Benchmark for C24H16Cl2Cu2N2O2 (P-1)

Volume
- calculated, r²SCAN+rVV10: 9.94 Å³/atom
- experiment: 10.39 Å³/atom (293 K, diffraction)